Calculated properties

Crystal & Space group & System & Functional & Remark & Result & observed \\
\hline
rock-salt zirconium nitride & - & neutral N vacancy, nitrogen-rich, 32 atoms/cell & SevenNet-l3i5 (machine-learned potential) & - & energy of formation 3.06 eV & - \\
rutile GeO2 & P42/mnm & - & DFT (PBEsol) & - & calculated smallest direct gap 1.574 eV & band gap = 4.68 eV (rutile, 10 K, optical absorption) \\
SiGe$_{2}$N$_{4}$(010) slab & No. 11 & 6.0 Å thin film & WC & - & E$_{vac}$ − E$_{CBM}$ 4.79 eV & - \\
ordered WS$_{1.5}$Se$_{0.5}$ & No. 156 & N dopant on a S site (site 2 of 3), sublattice concentration 1/12 & HSE03 & doubtful: the step to a band edge, which was taken from another method's bands, may not hold here & calculated energy separation between the highest filled and lowest empty states 0.000 eV & - \\